GW (G₀W₀@r²SCAN) gives CuCdAlS3 (No. 8) a calculated E_g of 2.0 eV. DFT-r2SCAN gives Au-197 Mossbauer data on PdAuSn6 (No. 12) a gold quadrupole splitting Δ of 0.60 mm/s, an Au-site V_zz of 5.65 ×10²¹ V/m² and an EFG asymmetry parameter η at the Au site of 0.16. DFT-r2SCAN gives ErPt2Si (Pnma) a stiffness coefficient c66 of 46.6 GPa. r²SCAN+rVV10 shifted to the HSE06 gap predicts that C15H10Cl2N2O2 (No. 2) has a V_d of 4.2. r²SCAN with HSE06 band edges predicts that an O-site vacancy in CaZr(SO4)3 (No. 161) (site 18b, x/a = 0.03, y/b = 0.21, z/c = 0.56) (remark: further charges may be stable) has a (+2/+1) charge transition level above the VBM of 1.66 eV and a (+2/+1) charge transition level below the CBM of 4.25 eV. GW (G₀W₀@HSE06) predicts that Cu2ZnSnSe3S (No. 1) has a calculated minimum direct band gap of 1.17 eV, a calculated SOC-corrected band gap of 1.16 eV and a calculated SOC-corrected minimum direct gap of 1.16 eV. When Cu2ZnSn(S0.25Se0.75)4 (alloy, kesterite, I-4) is measured, the optical gap is 1.1 eV (film, solar cell absorber, S/(S+Se) ratio by EDS, external quantum efficiency). r²SCAN+rVV10 gives a tantalum phosphide (001)/rhombohedral molybdenum disulfide (0001) stack (remark: this method failed a lab check: work of separation) an interface separation energy of 0.49 J/m2. r²SCAN + spin-orbit coupling gives Rh2Pt9Au (No. 123) a MCA constant of 1.45 MJ/m³, an E_MAE of 0.83 meV per magnetic atom, a magnetocrystalline anisotropy field μ₀H_A of 9.6 T, a dimensionless magnetic hardness (κ) of 3.57 and an upper limit of the energy product of 29 kJ/m³. r²SCAN+rVV10 with HSE06 band edges gives the hexagonal silicon nitride (0001)/lead iodide (0001) [4H polytype] interface (remark: this method missed its lab check) a conduction band offset of Si3N4 with respect to PbI2 of 4.83 eV. r²SCAN + spin-orbit coupling gives RbCrVI6 (No. 149) a μ_orb of V (spins ∥ c) of 0.003 Bohr magnetons, a μ_orb of I (spins ∥ c) of 0.015 Bohr magnetons and a m_orb(I) for M ∥ [1 −1 0] of 0.014 Bohr magnetons. DFT-r2SCAN predicts that LaCu2As2O4Te2 (No. 12) has a T_vis of a 10 nm film of 56 %. r²SCAN + spin-orbit coupling predicts that ordered W0.25Mo0.75Te0.5Se1.5 (No. 156) (remark: The undoped crystal's own electrons and holes change the coefficient by 10 μV/K or more up to 10¹⁸ per cm³ at 600 K and up to 10²⁰ at 900 K, and the second set's often at heavier doping and lower temperature too. Those values, of which some even have their sign reversed, hang on the gap, and on giving electrons and holes the same relaxation time. r2SCAN usually makes a gap too narrow. HSE06 gives these bands a gap of 0.83 eV) has a c-axis Seebeck coefficient α_c (undoped, T = 300 K) of -1540 uV/K and a c-axis Seebeck coefficient α_c (undoped, T = 600 K) of -862 uV/K. r²SCAN with HSE06 band edges predicts that a Mg-on-Ga substitution in Lu3Ga5O12 garnet (16a site (0, 0, 0), most favorable growth conditions for the defect) (remark: further charges may be stable) has an E_form (E_F at midgap) of 0.28 eV. r²SCAN+rVV10 with HSE06 band edges predicts that the magnesium oxide (100)/boron phosphide (100) interface has a valence band offset of MgO with respect to BP of -3.30 eV and a conduction band offset of MgO with respect to BP of 1.45 eV. r²SCAN + spin-orbit coupling predicts that Fe3IrPt4 (No. 51) has a μ_orb of Ir (spins ∥ c) of 0.037 Bohr magnetons and an Ir orbital moment for magnetization along the b axis of 0.031 Bohr magnetons. DFT-r2SCAN gives a 4H-SiC channel with a Ca0.7Si0.3O1.3 dielectric (remark: a learned potential made the glass) a mass density of the insulator of 2.873 g/cc and an electronic contribution to the insulator's dielectric constant of 2.850. r²SCAN+rVV10 with HSE06 band edges predicts that the BST50(110) [perovskite (100)]/cubic carbon(100) interface has a valence band offset of BaSrTi2O6 with respect to C of -1.95 eV and a conduction band offset of BaSrTi2O6 with respect to C of -3.95 eV. r²SCAN+rVV10 predicts that Ir-193 Mossbauer data on IrAt3 (No. 12) has an iridium quadrupole splitting Δ of 0.58 mm/s, an Ir-site V_zz of 3.75 ×10²¹ V/m² and an EFG asymmetry parameter η at the Ir site of 0.08. DFT-r2SCAN predicts that the 197Au Mössbauer spectrum of Cu9Au2Ge (P4/mmm) has a gold quadrupole splitting Δ of 0.24 mm/s, an Au-site V_zz of 2.28 ×10²¹ V/m² and an EFG asymmetry parameter η at the Au site of 0.00. r²SCAN + spin-orbit coupling predicts that Ti3FeNi2 (No. 123) has a μ_orb of Fe (spins ∥ c) of 0.020 Bohr magnetons and an orbital moment μ_L of Fe for spins parallel to the a axis of 0.020 Bohr magnetons. r²SCAN+U gives Mn3Cr4CmO12 (No. 204) (at T = 300 K) a lattice contribution to the thermal conductivity with 100 nm grains of 3.4 W m⁻¹ K⁻¹, an isochoric volumetric heat capacity of 3.03 MJ/(m³ K), a heat-capacity-weighted phonon–phonon linewidth in per cent of frequency of 2.0 and a cubic anharmonic force as a percentage of the harmonic force at classical thermal displacements of 14. r²SCAN with HSE06 band edges predicts that a Ni-on-Nb substitution in stibiocolumbite (NbSbO4) (at the defect's most favorable μ limit) (remark: further charges may be stable) has a defect formation energy of the -1 charge state for E_F at the valence band edge of 5.71 eV, a defect formation energy of the -2 charge state for E_F at the valence band edge of 6.67 eV and a defect formation energy of the -3 charge state for E_F at the valence band edge of 7.48 eV. GW (G₀W₀@r²SCAN) predicts that BiCuW2O8 (No. 2) has a calculated E_g of 2.4 eV. When it is measured, the smallest direct gap is 1.95 eV (triclinic, powder, UV-vis absorption). HSE06 + spin-orbit coupling gives electrons as charge carriers in Hf2Ru3Sb2 (No. 160) a Seebeck coefficient S at T = 600 K and doping concentration 1e+18 cm⁻³ of -848 uV/K, a Seebeck coefficient S at T = 600 K and doping concentration 1e+19 cm⁻³ of -652 uV/K, a Seebeck coefficient S at T = 600 K and doping concentration 1e+20 cm⁻³ of -454 uV/K and a Seebeck coefficient S at T = 600 K and doping concentration 1e+21 cm⁻³ of -260 uV/K. DFT-r2SCAN gives Ta4Rh5Ir4 (I4/m) an Ir-site V_zz of 4.67 ×10²¹ V/m² and an EFG asymmetry parameter η at the Ir site of 0.75. r²SCAN+rVV10 predicts that the SiGe(110)/gallium phosphide (110) interface (remark: not checked against measurements) has a conduction band offset of SiGe with respect to GaP of -0.33 eV. r²SCAN + spin-orbit coupling gives LaMgCo2Ge2 (No. 99) a μ_orb of La (spins ∥ c) of 0.002 Bohr magnetons and an orbital moment μ_L of La for spins parallel to the a axis of -0.005 Bohr magnetons. DFT-r2SCAN predicts that LaRhTeO6 (P-31c) has an effective mass of the electron polaron of 14 mₑ and a hole–LO-phonon Fröhlich coupling α_h of 8.00. r²SCAN + spin-orbit coupling predicts that BaLaAgSeS2 (No. 63) has an undoped electrical conductivity over relaxation time along the a axis at 900 K of 2.5e-05 ×10¹⁸ per Ω m s, a σ_b/τ (undoped, 900 K) of 9.6e-06 ×10¹⁸ per Ω m s and an intrinsic electrical conductivity in the c direction divided by the relaxation time at 900 K of 1.3e-05 ×10¹⁸ per Ω m s. DFT-r2SCAN gives Ba3Ge2 (No. 127) a ρ × λ (worst axis) of 57.3 ×10⁻¹⁶ Ω m². r²SCAN+rVV10 gives Pd2IrTe6 (No. 12) an absolute value of eQV_zz/h at the iridium nucleus of 265 MHz and a maximum iridium nuclear quadrupole resonance (NQR) frequency of 133 MHz. DFT-r2SCAN gives V4AuGeN2 (No. 187) an Au-site V_zz of -23.4 ×10²¹ V/m², an EFG asymmetry parameter η at the Au site of 0.00, an absolute value of eQV_zz/h at the gold nucleus of 310 MHz and a maximum gold nuclear quadrupole resonance (NQR) frequency of 155 MHz.